{"compound": "Pb₂MnTeO₆", "space_group": "Fm3̄m, No. 225", "method": "r2SCAN+U", "remark": "with spin-orbit coupling", "signed distance to the hull of all other phases (positive above) [meV atom⁻¹]": 37}
{"compound": "MgHg2Cd2Te5", "space_group": "I-4m2", "method": "r2SCAN+rVV10", "mean atomic volume [A^3/atom]": 34}
{"compound": "Sc₆Cu₂Al", "space_group": "Immm, No. 71", "method": "r2SCAN+rVV10", "crystallographic density Dx [g/cm^3]": 3.84, "signed distance to the hull of all other phases (positive above) [meV atom⁻¹]": 32, "crystal binding energy relative to isolated atoms [eV per atom]": 4.37, "total DOS at the Fermi energy [per eV per atom]": 0.79}
{"compound": "BaNiSn₃", "space_group": "I4mm, No. 107", "method": "r²SCAN", "theoretical bandgap [eV]": 0.0}
{"compound": "La16CoO16Se3S8", "space_group": "Cm", "system": "(10-1) surface", "method": "r²SCAN", "specific surface energy [J m⁻²]": 0.6}
{"compound": "Cs₃Sr₂F₇", "space_group": "I4/mmm, No. 139", "method": "r²SCAN", "bulk modulus K [GPa]": 37}
{"compound": "Sc₂Ir₅GeB₂(111) surface", "space_group": "P4/mbm, No. 127", "method": "r²SCAN", "specific surface energy [J m⁻²]": 2.2}
{"compound": "MgNiAl₄(212) surface", "space_group": "Pmma, No. 51", "system": "nonmagnetic calculation", "method": "r²SCAN", "work function [eV]": 4.0}
{"compound": "NiAs-type VP", "method": "PBEsol", "mean atomic volume [A^3/atom]": 13, "measured": "volume = 13.62 Å³/atom (diffraction)"}
{"compound": "LuCo₂", "space_group": "P6₃/mmc, No. 194", "method": "r²SCAN", "theoretical bandgap [eV]": 0.0, "measured": "LuCo2 (Fd-3m): band gap = 0 eV (a metal, no gap)"}
{"compound": "MnFe₁₄Co", "space_group": "R3m, No. 160", "method": "r²SCAN", "crystallographic density Dx [g/cm^3]": 7.86, "signed distance to the hull of all other phases (positive above) [meV atom⁻¹]": 39, "crystal binding energy relative to isolated atoms [eV per atom]": 4.58, "total DOS at the Fermi energy [per eV per atom]": 0.69}
{"compound": "LaYO₂(O₂)", "space_group": "P2₁/m, No. 11", "method": "r²SCAN", "formation enthalpy [eV per atom]": -3.0}
{"compound": "Sc₄CS₂", "space_group": "Cmmm, No. 65", "method": "r²SCAN", "elongation of the equilibrium crystal shape": 1.18, "equilibrium morphology flatness": 1.017, "percentage area of the main crystallographic form in the equilibrium habit [%]": 67, "Wulff-averaged surface energy [J m⁻²]": 0.89, "energy of formation of a 5 nm nanocrystal [eV per atom]": -1.336, "Wulff shape sphericity Ψ": 0.83}
{"compound": "Zn4SeS3", "space_group": "P-43m", "method": "r²SCAN", "crystallographic density Dx [g/cm^3]": 4.46, "signed distance to the hull of all other phases (positive above) [meV atom⁻¹]": 8, "crystal binding energy relative to isolated atoms [eV per atom]": 3.09}
{"compound": "BiSc₁₆In₁₅S₄₈", "space_group": "P1, No. 1", "method": "HSE06+D3", "theoretical Eg (with SOC) [eV]": 2.56, "crystallographic density Dx [g/cm^3]": 3.89, "signed distance to the hull of all other phases (positive above) [meV atom⁻¹]": 60}
{"compound": "ilmenite MgTiO₃", "method": "the study of doping limits (r2SCAN, against HSE06's band edges)", "CBM energy minus n-type Fermi-level pinning energy [eV]": 0.32, "E_pin(p-type) − E_VBM [eV]": 2.07}